## intermetallic Ru2ZnSn (Fm-3m)
r2SCAN+rVV10 results
mean atomic volume: 14.8 Å³ per atom

## GdSn3 (Pm-3m)
r2SCAN results
mean atomic volume: 26.0 Å³ per atom
measured: volume = 25.46 Å³/atom (diffraction)

## Mo2GaN (molybdenum gallium nitride) (P-6m2)
r2SCAN results
mean atomic volume: 12.6 Å³ per atom

## BaBe2As2 (I4/mmm)
r2SCAN results
mean atomic volume: 19.8 Å³ per atom

## intermetallic Rh2TiIn (P4/mmm)
r2SCAN results
mean atomic volume: 15.6 Å³ per atom

## YRhMoO6 (yttrium rhodium molybdenum oxide) (Pna21)
r2SCAN results
mean atomic volume: 11.7 Å³ per atom

## SbAsOSeS (P21/c)
r2SCAN+D4 results
mean atomic volume: 22.3 Å³ per atom

## Mg6SbAsN2 (P4/mmm)
r2SCAN+rVV10 results
mean atomic volume: 15.5 Å³ per atom

## CsPt8Si8 (cesium platinum silicide) (P422)
r2SCAN results
mean atomic volume: 19.2 Å³ per atom

## PtPd2NaGeSi (Imm2)
r2SCAN results
mean atomic volume: 17.0 Å³ per atom

## Ca11As4Se5 (P-1)
r2SCAN results
mean atomic volume: 29.7 Å³ per atom

## Tl2O (P63/mmc)
r2SCAN+rVV10 results
mean atomic volume: 22.5 Å³ per atom
measured: Tl2O (R-3m): volume = 22.51 Å³/atom (diffraction)

## Ca2ThN2 (calcium thorium nitride) (R-3m)
r2SCAN+rVV10 results
mean atomic volume: 21.0 Å³ per atom

## Tc3Ge2As (Pnma)
r2SCAN+rVV10 results
mean atomic volume: 15.1 Å³ per atom

## In5As3P2 (Cmc21)
r2SCAN results
mean atomic volume: 27.3 Å³ per atom

## Hg5TeS4 (I-4)
r2SCAN+rVV10 results
mean atomic volume: 27.2 Å³ per atom